Calculated properties

monoclinic SrGa4O7 in C2/c, uniaxially strained by +1.6% along [001] by r²SCAN+D4 → energy relative to the unstrained cell 1.630 meV/atom, uniaxial stress, positive in tension 2.337 GPa
tetragonal BSi2P in I-42d, at p = 2 GPa by PBEsol+D3 → volume 15.0 Å³ per atom
cubic MnRhPtIn in F-43m by DFT-PBEsol → volume 15.4 Å³ per atom
rhombohedral MoS2 by PBE0 → calculated smallest direct gap 3.026 eV
trigonal Mg2Zn2SSe3 in P3m1, uniaxially strained by -1% along [11-20] by r²SCAN+D3(BJ)-ATM → volume 23.3 Å³ per atom
monoclinic Sn2Pb3Se6 in C2 by DFT (r2SCAN) (remark: doubtful: the gap is so narrow that the bands may be inverted) → hole mass (harmonic mean over directions) 0.405 m_e
monoclinic Sc2TeS2 in Cc by DFT-PBEsol → energy of formation -1.65 eV per atom
LaYGa2Ge2 in P-3m1 by MS2 (remark: doubtful: it includes the strain energy of another functional's geometry) → energy of formation -0.74 eV per atom
Al2ZnSnN4 in Pm by DFT (r2SCAN) → mean electron mass 0.20 electron masses
rhombohedral Li3NbSe3Te in R3m by DFT-PBEsol → lowest optical phonon at the zone centre (negative if imaginary) 40.07 cm⁻¹, mean electronic relative permittivity 3.889, long-wavelength refractive index (mean over directions) 1.972, birefringence (extraordinary less ordinary index) 0.071
BaCu2HfS4 in I222, +1.2% uniaxial strain along [100] by DFT-PBEsol → energy relative to the unstrained cell 0.687 meV/atom, uniaxial stress, positive in tension 0.812 GPa
LiBaBi in P-6m2 by PET-MAD-S 1.6 (machine-learned potential) → lowest optical phonon at the zone centre (negative if imaginary) 69.30 cm⁻¹, mean lattice thermal conductivity at 300 K 3.728 W/(m K), lattice thermal conductivity across the c axis at 300 K 4.143 W/(m K), lattice thermal conductivity along the c axis at 300 K 2.900 W/(m K), mean lattice thermal conductivity at 300 K with a single isotope of each element 3.747 W/(m K)
rhombohedral BaPdH2 in R-3m by PET-OMat-S (machine-learned potential) → shear modulus (Hill average) 9.01 GPa, Young's modulus (Hill average) 24.43 GPa, elastic constant C11 51.86 GPa, elastic constant C12 26.62 GPa, elastic constant C13 18.37 GPa, elastic constant C33 33.29 GPa
tetragonal Ta2W2Mo in I4mm, +3% strain along the [100] axis, no transverse cell relaxation by hybrid DFT (HSE06) → calculated band gap 0.00 eV
tetragonal TaPd2Cu in I4/mmm by HISS+SOC → volume 14.4 Å³ per atom
PtNO2F6 in Cmmm, at 1.5 GPa by r²SCAN+D3(BJ) → volume 12.0 Å³ per atom
tetragonal VNi6Bi in P4/mmm, (001) in-plane biaxial strain of -3% by hybrid DFT (HSE06) → volume 11.8 Å³ per atom
monoclinic Rb2TeBrCl5 in Cm by DD-RSH-CAM+SOC → calculated band gap 4.16 eV
tetragonal LuBiV2O8 in I-4 by DD-RSH-CAM → calculated smallest direct gap 4.312 eV
In3Al2Sb5 in Cm by DFT (r2SCAN) → density 5.110 g/cm³, mean distance to the nearest neighbour 2.720 Å, lattice constant a 15.00 Å, lattice constant b 4.526 Å, lattice constant c 11.08 Å, β of the conventional cell 119.5 °
tetragonal MgLaY in I4mm by DFT (r2SCAN) → lattice constant a 5.396 Å, lattice constant c 25.89 Å, density 4.443 g/cm³, mean distance to the nearest neighbour 3.378 Å, shortest distance from Mg to its first shell of neighbours 3.257 Å, longest distance from Mg to its first shell of neighbours 4.003 Å
fluorite CaF2 by sX-LDA → calculated band gap 9.37 eV [lab value: band gap 12.0 eV]
beta1-Cu3Al in Fm-3m by DFT-PBEsol → density of states within about 0.2 eV of the Fermi level 0.264 states/eV per atom, mean Fermi velocity 11.87 10⁵ m/s, shear modulus (Hill average) 39.05 GPa, Young's modulus (Hill average) 108.0 GPa, elastic constant C11 158.1 GPa, elastic constant C12 152.0 GPa [lab value: Cu3Al (bcc, Im-3m): Young's modulus 81.4 GPa (polycrystal, 873 K)]
NbCo2Ti in Fm-3m by DFT (LDA) → density of states within about 0.2 eV of the Fermi level 1.641 states/eV per atom, mean Fermi velocity 2.826 10⁵ m/s, largest spin moment on one atom 0.000 μB
monoclinic KBr2 in C2/m, (100) in-plane biaxial strain of +4.5% by PBE0-1/3 → lowest optical phonon at the zone centre (negative if imaginary) 25.90 cm⁻¹
monoclinic ScBrI2 in C2/m, at p = 3 GPa by DSH → calculated band gap 2.84 eV
Ca2SnGeSe4 in P2/m, -2.25% biaxial strain in the (001) plane, other dimensions held by DFT (r2SCAN) → energy relative to the unstrained cell 10.30 meV/atom, mean in-plane stress, positive in tension -2.967 GPa
tetragonal ordered Si0.125Ge0.875 in P-4m2 by HISS → calculated band gap 1.18 eV
rhombohedral Pb3CdSnS5 in R3m, uniaxially strained by -1% along [0001] by hybrid DFT (HSE06) (remark: without LO-TO splitting) → top optical phonon 248 cm⁻¹
Ni3ZnC in Pm-3m, +1.6% biaxial strain in the (001) plane by optB88-vdW → volume 11.0 Å³ per atom
Sn2Ge9C in P3m1 by SevenNet-0 (machine-learned potential) (remark: doubtful: it relaxed to a cell whose proportions differ from the given one's by over 8%) → volume 23.3 Å³ per atom
orthorhombic Sr2IrRuFe2Sn4 in C222, fixed Sr2IrRuFe2Ge4 cell by hybrid DFT (HSE06) → net moment 0.58 μB per atom